DFT results

[GW (G0W0 from LDA)] rock-salt MgO: calculated band gap = 7.50 eV; vs lab value: band gap = 7.8 eV
[r2SCAN] hcp Mg (P63/mmc), at 4 GPa: calculated band gap = 0.00 eV; vs lab value: Mg (P63/mmc) at ambient pressure: band gap = 0 eV (a metal, no gap)
[PBE0] Sr2CaNBi (P4/mmm): calculated band gap = 1.22 eV
[GW (G0W0 from PBEsol)] NaCl-type LiI: calculated band gap = 5.92 eV; vs lab value: band gap = 6.1 eV (rock salt, mostly low-temperature values)
[HSE06@PBE] MgAl2O4 spinel (Fd-3m, #227), -3% axial strain in the [001] direction: calculated band gap = 7.13 eV
[PBE] zinc-blende ZnSe (F-43m, #216), biaxial ε_∥ = -0.75%, (001) plane: calculated band gap = 1.18 eV; vs lab value: unstrained ZnSe (zincblende, F-43m): band gap = 2.67 eV
[PBEsol] Mg2Ni3N (R-3m): calculated band gap = 0.00 eV
[HSE06@PBE] B3 ZnO, biaxial ε_∥ = +0.75%, (001) plane: calculated band gap = 2.41 eV; vs lab value: unstrained ZnO (zinc blende, F-43m): band gap = 3.27 eV
[GW (G0W0 from PBE)] CuPt-ordered Ga0.5Al0.5As (R3m, #160): calculated band gap = 1.75 eV
[HSE06] w-BN, +0.75% shear deformation between [11-20] and [0001]: calculated band gap = 6.53 eV; vs lab value: unstrained BN (h-BN, P63/mmc): band gap = 5.97 eV (approximate)
[rSCAN] GaAl2NP2 (P3m1, #156), biaxial ε_∥ = -2.25%, (0001) plane: calculated band gap = 0.42 eV
[GW (G0W0 from PBE)] rock-salt BaS, pressurized to 0.5 GPa: calculated band gap = 3.49 eV; vs lab value: BaS (rock salt, Fm-3m) at ambient pressure: band gap = 3.8 eV (indirect)
[HSE06@PBE] HfSiC2 (P3m1, #156), biaxial ε_∥ = +1.6%, (0001) plane: calculated band gap = 2.28 eV
[PBE] AlB2N2P (P3m1, #156), biaxial ε_∥ = -0.75%, (0001) plane: calculated band gap = 0.00 eV
[LAK] K4ClF3 (Pm-3m, #221): calculated band gap = 5.99 eV
[GLLB-SC] CdS (P6_3/mmc, #194): calculated band gap = 1.76 eV; vs lab value: CdS (wurtzite, P63mc): band gap = 2.45 eV
[r2SCAN] alpha-Ca, pressurized to 0.5 GPa: calculated band gap = 0.00 eV; vs lab value: Ca (Fm-3m) at ambient pressure: band gap = 0 eV (a metal, no gap)
[PBE0@PBE] zinc-blende InP (F-43m, #216), -1.5% equibiaxial strain in (001), other strain components zero: calculated band gap = 2.14 eV; vs lab value: unstrained InP (zincblende, F-43m): band gap = 1.34 eV (300 K, direct)
[r2SCAN] cubic BAs, +1.6% axial strain in the [001] direction: calculated band gap = 1.24 eV; vs lab value: unstrained BAs (F-43m): band gap = 1.8 eV (approximate value)
[HSE06@PBE] InGaAlP3 (P3m1, #156), +1.6% axial strain in the [0001] direction: calculated band gap = 1.90 eV
[HSE06@PBE] CsNaS (P4/nmm): calculated band gap = 3.66 eV
[GW (G0W0 from PBE)] rutile ZnF2 (P4_2/mnm, #136): calculated band gap = 7.05 eV; vs lab value: band gap = 7.0 eV
[rev-vdW-DF2] ordered GeS0.5Te0.5 (R3m, #160): calculated band gap = 0.55 eV
[HSE06] GaBAs2 (P-4m2, #115), -3.6% axial strain in the [110] direction: calculated band gap = 0.68 eV